Simulation summary

formula & space group & case & theory & remark & result & measured \\
\hline
cubic Ag₂S & Pn3̄m & - & PBE+D3 & doubtful & me* 0.35 m_e & Ag2S (β): electron mass 0.23 m_e \\
cubic Sr2NiWO6 & Fm-3m & - & r2SCAN & - & average volume per atom 12.3 Å^3/atom & Sr2NiWO6 (I4/m): volume 12.22 Å³/atom (diffraction) \\
Co2PBr & P-6m2 & -1% biaxial strain in the (0001) plane & PBEsol & - & average Fermi velocity 2.138 10⁵ m/s; strain-induced change in total energy 2.175 meV per atom; avg. in-plane stress (+ = tension) -2.517 GPa & - \\
rhombohedral BiVC₂ & R3m & - & LDA & - & calculated lowest direct band-gap energy E_dir 0.763 eV & - \\
monoclinic ordered Zr₀.₂₅Ti₀.₇₅Si & Cc & -0.75% biaxial strain in the (001) plane & PBEsol & - & calculated Eg 0.00 eV & - \\
orthorhombic ordered Ge₀.₂₅Si₀.₇₅O₂ & Immm & - & MACE-MPA-0 (machine-learned potential) & - & total-energy difference E − E(ordered Cmmm) 3.914 meV per atom & - \\
hexagonal ordered Co₂Ge₀.₅Si₀.₅ & P6̄m2 & at 2.5 GPa & PBEsol & - & cell length a 3.897 Å; length of lattice vector c 4.876 Å; ρ 8.712 g cm⁻³; mean nearest-neighbour distance 2.299 Å; mean first-shell distance at the Co site 2.503 Å & - \\
AsAlNSb & P3m1 & - & PBE & - & ρ 4.651 g cm⁻³; mean nearest-neighbour distance 2.187 Å; cell length a 4.055 Å; length of lattice vector c 5.960 Å; average nearest-neighbor distance at the 3-coordinate As site 2.352 Å & - \\
NbAlN2 & P3m1 & on the lattice of NbVN2 & LDA & - & mean density of states in a window of roughly ±0.2 eV centred on EF 0.512 states/eV per atom; average Fermi velocity 2.904 10⁵ m/s & - \\
tetragonal TiAl & P4/nmm & -1.5% uniaxial strain along [100] & PBEsol & - & min. optical phonon freq. at Γ (imag. as negative) 94.91 cm-1 & - \\
orthorhombic MnFeCo₂Ni₄ & Pmm2 & +3.6% uniaxial strain along [001], other dimensions held & PBEsol & - & calculated Eg 0.00 eV & - \\
orthorhombic perovskite NaMgF₃ & - & +1.5% biaxial strain in the (001) plane & PBEsol & - & average volume per atom 11.5 Å^3/atom & unstrained NaMgF3 (Pnma): volume 11.27 Å³/atom (275 K, diffraction) \\
orthorhombic HfZr₂VN₄ & Pmm2 & - & r2SCAN & - & magnetic moment per atom 0.27 μB per atom & - \\
orthorhombic Mg₂TaSb₃O₁₂ & Cmm2 & - & PBEsol & - & direction-averaged hole mass mh (harmonic mean) 1.565 m_e; G_Hill 94.61 GPa; VRH Young's modulus 240.4 GPa; Voigt-Reuss-Hill Poisson ratio ν_VRH 0.271; speed of sound (longitudinal, polycrystalline) 6.868 km/s & - \\
orthorhombic LiInSn₂O₆ & Pmm2 & - & PBEsol & doubtful & direction-averaged hole mass mh (harmonic mean) 3.175 m_e & - \\
trigonal Zn₅HgS₆ & P3m1 & - & LDA & - & elastic-constant Debye temperature TD 309.1 K & - \\
trigonal HgCdSeTe & P3m1 & - & LDA & - & average volume per atom 29.9 Å^3/atom & - \\
monoclinic InGa₃Al₂N₆ & Pm & +1% uniaxial strain along [010] & r2SCAN & - & strain-induced change in total energy 0.956 meV per atom; uniaxial stress (tension positive) 2.721 GPa & - \\
InCoO3 & P4mm & at 6 GPa & PBEsol & - & cell length a 3.587 Å; length of lattice vector c 4.002 Å; ρ 7.152 g cm⁻³; mean nearest-neighbour distance 1.894 Å; average nearest-neighbor distance at the 4-coordinate In site 2.242 Å & - \\
monoclinic GaAlO₃ & - & - & PBE+D3 & - & calculated Eg 2.99 eV & GaAlO3 (alloy, R-3c): band gap 6.45 eV (film, XPS energy-loss onset) \\
LiSbTi2S6 & R3 & -0.75% uniaxial strain along [0001] & PBEsol & - & calculated lowest direct band-gap energy E_dir 0.684 eV & - \\
triclinic LiBiV₄O₁₂ & P1̄ & at 2.5 GPa & LDA+U & - & average volume per atom 11.1 Å^3/atom & - \\
KLiNb2O6 & R32 & - & PBE & - & average volume per atom 12.3 Å^3/atom & - \\
orthorhombic PtNiSi₂ & Pmn2₁ & -3.6% biaxial strain in the (010) plane & PBE & - & mean density of states in a window of roughly ±0.2 eV centred on EF 0.285 states/eV per atom; strain-induced change in total energy 29.32 meV per atom; avg. in-plane stress (+ = tension) -9.584 GPa & - \\
monoclinic TiPtPd₂Si₄ & Pm & -3% uniaxial strain along [010] & PBEsol & - & longest Si bond length in the first coordination shell 2.688 Å; average transverse strain 1.208 % & - \\
WHf2SiO8 & P3m1 & at 4 GPa & optB88-vdW & - & calculated Eg 0.00 eV & - \\
trigonal WMoS₃Se & P3m1 & +1.2% biaxial strain in the (0001) plane & GFN1-xTB (tight binding) & doubtful: it relaxed to a cell whose proportions differ from the given one's by over 8% & me* 0.93 m_e & - \\
cubic ScPdSn & F4̄3m & - & r2SCAN & - & ρ 6.938 g cm⁻³; mean nearest-neighbour distance 2.759 Å; cell length a 6.371 Å; average nearest-neighbor distance at the 4-coordinate Sc site 2.759 Å & - \\
tetragonal B₂AsN & P4̄m2 & - & PET-OMAD-S (machine-learned potential) & - & average volume per atom 9.5 Å^3/atom & - \\
NiClBr & - & sheet & r2SCAN & - & largest atomic spin magnetic moment 1.556 Bohr magnetons & - \\
cubic BaSrTi₂O₆ & Fm3̄m & - & PBEsol & - & formation enthalpy -3.24 eV atom⁻¹ & - \\
NbW2Mo3 & C2/m & +1.6% biaxial strain in the (001) plane, other dimensions held & PBE & - & calculated Eg 0.00 eV & - \\